Calculations on BLiO₂ (space group Aem2) with r²SCAN yield a calculated Eg (direct) of 6.35 eV. In experiments on BLiO2 (P21/c), the optical gap is 7.56 eV (vacuum-UV transmission cutoff). Calculations on CsFeSe₃Zn (space group Ama2) with r2SCAN+rVV10 yield a volumetric mass density of 4.79 g cm⁻³ and a cohesive energy Ec of 3.44 eV/atom. With r²SCAN, we obtain for Mg₂PtZr₆ (space group I4/mmm) a net magnetization of 0.0 μ_B/atom. Calculations on MnS (space group P6₃mc) with HSE06 yield a volume per atom of 22 A^3/atom. As measured, MnS (F-43m) has a volume of 21.95 Å³/atom (diffraction). Calculations on AgCsO₂ (space group Cmcm) with HSE06 yield a calculated electronic band gap of 2.8 eV. With PBE, we obtain for Er2Ir6B (space group Cm) a volume per atom of 16 A^3/atom. With r²SCAN, we obtain for AlEu₂O₆Si (space group P4/mmm) a magnitude of the spin polarisation of the Fermi-level density of states of 100 %. With r2SCAN+U, we obtain for CsO₅V₂ (space group P4/n) a formation energy from the elements of -2.4 eV/atom. With r²SCAN, we obtain for Ba₄Bi₂O (space group I4/mmm) a volumetric mass density of 6.21 g cm⁻³, a formation energy with respect to competing phases of 6 meV/atom and a cohesive energy Ec of 3.92 eV/atom. Calculations on HfLi₂O₄V (space group P1̄) with r²SCAN yield a volume per atom of 10 A^3/atom. Calculations on F₇GaKMn (space group Imma) with r2SCAN+U yield a formation energy from the elements of -2.9 eV/atom. With r2SCAN linear response, Monte Carlo, we obtain for Ba2CrOsO6 (space group P-6m2) a T_N (linear response) of 591 K. With r²SCAN, we obtain for CaNi3B2 (space group P6/mmm) a volume per atom of 11 A^3/atom. Calculations on KO₂Tl (space group R3̄m) with HSE06 yield a calculated electronic band gap of 2.1 eV. With r2SCAN+D4, we obtain for BrTeY (space group Pmmn) a volume per atom of 35 A^3/atom. Calculations on BaBi₄Se₃Te₄ (space group P3̄m1) with HSE06 yield a calculated Eg (direct) of 0.71 eV. Calculations on RhTi₂ (space group I4/mmm) with r²SCAN yield a volumetric mass density of 7.23 g cm⁻³, a cohesive energy Ec of 5.60 eV/atom and a D(EF) of 0.40 per eV per atom. When RhTi2 (phase not stated) is measured, the density is 6.76 g/cm³. With r2SCAN+rVV10, we obtain for Br₂CsCu₂I (space group Cmcm) a volumetric mass density of 5.07 g cm⁻³, a formation energy with respect to competing phases of -8 meV/atom and a cohesive energy Ec of 3.12 eV/atom. Calculations on Ba₃NiO₅ (space group I4/mcm) with r2SCAN+rVV10 yield a formation energy from the elements of -2.3 eV/atom. With r2SCAN+rVV10, we obtain for BiCaClO₂ (space group P2₁/m) a volume per atom of 19 A^3/atom. Calculations on RbScCl3 (space group P63/mmc) with r²SCAN yield a volume per atom of 27 A^3/atom. Calculations on Gd2Re2Si2C (space group C2/m) with r²SCAN yield a formation energy from the elements of -0.7 eV/atom. With optB86b-vdW, we obtain for B2H6 (space group C2/m) a net magnetization of 0.0 μ_B/atom. Calculations on CdCl2-type Br₂Cd (space group R3̄m) with HSE06+D3 yield a calculated electronic band gap of 4.0 eV. Experimentally, it has a band gap of 4.47 eV. Calculations on Cr2MoN4 (space group Fd-3m) with r²SCAN yield a volume per atom of 10 A^3/atom. With PBE, we obtain for AuGeSc (space group P6₃/mmc) a volume per atom of 19 A^3/atom. Measurements on AuGeSc (P63mc) find a volume of 18.34 Å³/atom (diffraction). Calculations on Cs₂I₄Ni (space group I4/mmm) with r2SCAN+rVV10 yield a net magnetization of 0.0 μ_B/atom. With r2SCAN+U, we obtain for CaCo₂O₄ (space group I4₁/a) a formation energy from the elements of -1.8 eV/atom. Calculations on As₆Cu₃Ti₅ (space group P3̄m1) with r²SCAN yield a formation energy from the elements of -0.7 eV/atom. With HSE06, we obtain for KNaF2 (space group I41/amd) a calculated electronic band gap of 8.0 eV. Calculations on Ir₂K₂O₉Sr₂ (space group P3̄m1) with r²SCAN yield a volumetric mass density of 6.05 g cm⁻³ and a cohesive energy Ec of 4.70 eV/atom. With r2SCAN+rVV10, we obtain for BrGdH₂ (space group R3̄m) a site magnetic moment (max.) of 6.84 μ_B, a μ_0M_s of 0.00 T and a min(E_non-FM) − EFM of -4 meV per magnetic atom.